Simulation summary

Crystal; Space group; System; Theory; Result; experiment
ZrVP; Pnma; (201) surface; r2SCAN; work function φ 3.86 eV; -
Na4MoO5; P-1; -; r2SCAN; formation energy -2.06 eV per atom; -
TlSe-type TlInS₂; -; -; r²SCAN+rVV10; net magnetization 0.00 μB per atom; -
GdOCl; P6̄m2; -; r2SCAN; "largest atom-resolved magnetic moment 6.81 Bohr magnetons; net magnetization 0.00 T; E(lowest non-FM order) − E(FM) -1 meV per magnetic atom"; -
Ca₂Au₃; Cmcm; -; PBE; net magnetization 0.00 μB per atom; -
CaLu3O2N2; P4/mmm; (100) surface; PBE; surface energy σ 0.95 J m⁻²; -
Cs₂Al₂Si₃O₁₀; Fdd2; -; r2SCAN; atomic volume 16.4 Å^3/atom; -
K(PF₆)Kr₂; Fm3̄m; -; r2SCAN; net magnetization 0.00 μB per atom; -
Sc3Pd; Pnma; -; r2SCAN; net magnetization 0.00 μB per atom; -
BeAl₂O₄; Fd3̄m; -; r2SCAN; atomic volume 8.1 Å^3/atom; BeAl2O4 (Pnma): volume = 8.14 Å³/atom (diffraction)
Sr₂TiGeO₆; Fm3̄m; -; r2SCAN; "self-trapping energy E_ST of a hole 0.20 eV; depth of the hole polaron level 1.21 eV"; -
PdPtCu; P3̄m1; -; r2SCAN; formation energy -0.10 eV per atom; -